Simulation summary

r²SCAN run on hexagonal Ti6Si2B (P-62m) finished: shear modulus of elasticity = 112 GPa, Young's modulus E = 272 GPa
r²SCAN run on tetragonal Ag2Mg2Li (I4/mmm) finished: shear modulus of elasticity = 22 GPa, Young's modulus E = 58 GPa
r2SCAN+rVV10 run on cubic MgCl2 (Im-3m) finished: shear modulus of elasticity = 3 GPa, Young's modulus E = 7 GPa
r²SCAN run on TmAuSn (F-43m) finished: shear modulus of elasticity = 50 GPa, Young's modulus E = 127 GPa
r2SCAN+rVV10 run on CaZrN2 (R-3m) finished: shear modulus of elasticity = 136 GPa, Young's modulus E = 326 GPa
r²SCAN run on tetragonal Zn7Cd8PtSi16P32 (I-4) finished: shear modulus of elasticity = 48 GPa, Young's modulus E = 123 GPa
r²SCAN run on orthorhombic La3Ge2Si2 (Immm) finished: shear modulus of elasticity = 47 GPa, Young's modulus E = 117 GPa
r2SCAN+rVV10 run on orthorhombic InSr3P3 (Pnma) finished: shear modulus of elasticity = 28 GPa, Young's modulus E = 70 GPa
r²SCAN run on tetragonal FeThAsN (P4/nmm) finished: shear modulus of elasticity = 50 GPa, Young's modulus E = 126 GPa
r²SCAN run on triclinic Zn4Cu7Ge (P-1) finished: shear modulus of elasticity = 38 GPa, Young's modulus E = 105 GPa
r2SCAN+U run on Ba8Co7O21 (Cc) finished: shear modulus of elasticity = 43 GPa, Young's modulus E = 111 GPa
r2SCAN+rVV10 run on orthorhombic Hf2MgN3 (Pnma) finished: shear modulus of elasticity = 187 GPa, Young's modulus E = 448 GPa
r2SCAN+rVV10 run on orthorhombic AgY2Te (Cmcm) finished: shear modulus of elasticity = 30 GPa, Young's modulus E = 79 GPa
r²SCAN run on orthorhombic SnCu2Tl2S4 (Ibam) finished: shear modulus of elasticity = 13 GPa, Young's modulus E = 34 GPa
r2SCAN+U+rVV10 run on triclinic Cr5P4O16 (P-1) finished: shear modulus of elasticity = 48 GPa, Young's modulus E = 122 GPa
r²SCAN run on Rb2NaZn2H5C4O14 (P21/c) finished: shear modulus of elasticity = 19 GPa, Young's modulus E = 51 GPa
LDA run on tetragonal AlLaCaO4 (I4mm) finished: shear modulus of elasticity = 96 GPa, Young's modulus E = 244 GPa
r²SCAN run on LiZr4Te8 (C2/m) finished: shear modulus of elasticity = 19 GPa, Young's modulus E = 46 GPa
r²SCAN run on orthorhombic InSbO3 (Pna21) finished: shear modulus of elasticity = 37 GPa, Young's modulus E = 99 GPa
r²SCAN run on perovskite VDyO3 finished: shear modulus of elasticity = 93 GPa, Young's modulus E = 242 GPa
r2SCAN+rVV10 run on cubic SnNa8Sb4 (Fd-3m) finished: shear modulus of elasticity = 10 GPa, Young's modulus E = 27 GPa
r²SCAN run on MoSi2-type Pd2Hf finished: shear modulus of elasticity = 44 GPa, Young's modulus E = 121 GPa
r²SCAN run on monoclinic Sc5CO5 (C2/m) finished: shear modulus of elasticity = 116 GPa, Young's modulus E = 285 GPa
r²SCAN run on monoclinic CdAg4Ge2S7 (Cc) finished: shear modulus of elasticity = 15 GPa, Young's modulus E = 41 GPa
r²SCAN run on tetragonal Ni4NbAs2 (P42/mnm) finished: shear modulus of elasticity = 68 GPa, Young's modulus E = 184 GPa
r2SCAN+rVV10 run on triclinic Sn8HfZn7Cu8Ag8Se32 (P1) finished: shear modulus of elasticity = 17 GPa, Young's modulus E = 46 GPa
r2SCAN+rVV10 run on Rb4OI (P4/nmm) finished: shear modulus of elasticity = 5 GPa, Young's modulus E = 12 GPa
r2SCAN+U run on triclinic Mo2GdKO8 finished: shear modulus of elasticity = 28 GPa, Young's modulus E = 70 GPa
r²SCAN run on tetragonal Mo5Si3 (I4/mcm) finished: shear modulus of elasticity = 132 GPa, Young's modulus E = 337 GPa [experiment: shear modulus = 126 GPa (single crystal, average of single-crystal elastic constants), Young's modulus = 323 GPa]
r2SCAN+rVV10 run on triclinic IrAg24P7Te32 (P1) finished: shear modulus of elasticity = 12 GPa, Young's modulus E = 32 GPa
r²SCAN run on hexagonal Ti3Hf (P63/mmc) finished: shear modulus of elasticity = 53 GPa, Young's modulus E = 138 GPa
r²SCAN run on monoclinic Al3Pd7 (C2/m) finished: shear modulus of elasticity = 62 GPa, Young's modulus E = 166 GPa